First-principles data

Formula & Symmetry & System & Functional & Remark & Calculated bandgap [eV] & observed \\
\hline
LiPbBr₃ & R3c & - & HSE06 & - & 4.30 & - \\
calcite-type InBO₃ & - & - & HSE06 & - & 4.70 & band gap 5.4 eV (powder) \\
La₂CoAlO₆ & R-3 & - & r²SCAN+U & - & 2.67 & - \\
La₂Ir₃Ga & R-3m & - & r²SCAN & - & 0.00 & - \\
LaMgSb & I4/mmm & - & r²SCAN & - & 0.00 & - \\
YBiO3 & R-3 & - & r²SCAN+D4 & - & 3.28 & YBiO3 (defective fluorite-type cubic, Fm-3m): smallest direct gap 3.6 eV (film, spectroscopic ellipsometry and optical transmission) \\
CuMg₂O₂Cl & R-3m & - & r²SCAN & - & 2.63 & - \\
alpha-GeSe & Pnma & - & vdW-DF3-opt2 & - & 0.61 & band gap 1.16 eV (orthorhombic) \\
CsAs₄O₆Cl & P6/mmm & - & HSE06 & - & 4.63 & - \\
KCl3 & Pnma & - & r²SCAN+rVV10 & - & 2.89 & - \\
Rb4PbU3O12 & Im-3m & - & r²SCAN & - & 1.91 & - \\
PrRh₃Ge₇ & R-3c & - & r²SCAN & 4f levels left out & 0.00 & - \\
NaSnN & P6₃mc & - & HSE06+D3 & - & 2.03 & - \\
LaAgSi & P6₃/mmc & - & r²SCAN & - & 0.00 & - \\
HfO(TeO₃) & P2₁/c & - & HSE06 & - & 5.01 & - \\
Ni₃Cu₂Be₄Zn₂ & I4/mmm & treated as non-magnetic & r²SCAN & - & 0.00 & - \\